According to B3LYP, cubic titanium tetrabromide (remark: it relaxed far from the starting structure) has a volume of 176.3 Å³ per atom. Experimentally, it has a volume of 35.67 Å³/atom (diffraction). At the DFT-PBEsol level, rock salt silver(I) chloride shows a heat of formation of -0.42 eV atom⁻¹. In experiments on it, the formation enthalpy is -127 kJ/mol (298.15 K). According to DFT (LDA), tetragonal thallium indium diselenide (I4/mcm, tetragonal) has a bulk modulus B0 of 35 GPa. According to r²SCANh, orthopyroxene manganese metagermanate has a computed energy band gap of 2.33 eV. At the r²SCANh level, scheelite strontium tungstate shows a heat of formation of -2.87 eV atom⁻¹. Measurements on it find a formation enthalpy of -1639 kJ/mol (298 K, Barin's thermochemical tables). At the revPBE+D3 level, Gd4GaSbS9 (Aea2) shows a heat of formation of -1.72 eV atom⁻¹. At the vdW-DF-cx level, B19 MoPt shows a volume of 15.0 Å³ per atom. At the DFT-r2SCAN level, table salt shows an ion-clamped dielectric constant of 2.41. Experiment gives NaCl (Fm-3m) an electronic permittivity of 2.25 (cubic). At the r²SCAN+rVV10 with independent particles and HSE06's gap level, CsCl-type TlBr (Pm-3m) (on the r2SCAN+rVV10 structure) shows an ion-clamped dielectric constant of 5.77. Experimentally, TlBr (Pm-3m) has an electronic permittivity of 5.4 (table mostly at 300 K). According to r²SCAN0, demicheleite-(Cl) (BiSCl) (Pnma) has a heat of formation of -0.75 eV atom⁻¹. In the lab, it shows a formation enthalpy of -208 kJ/mol, or -0.717 eV per atom (give or take 0.023, at 298 K, from decomposition pressures). According to PBE+D3, tetragonal potassium hydrogen difluoride (remark: the highest of several in any direction) has a longitudinal optical phonon frequency at the Γ point of 1762 cm⁻¹. According to revPBE+D3, fluorite-type lanthanum dihydride has a lattice parameter along the a axis of 5.582 Å. When it is measured, a = 5.669 Å (X-ray powder camera).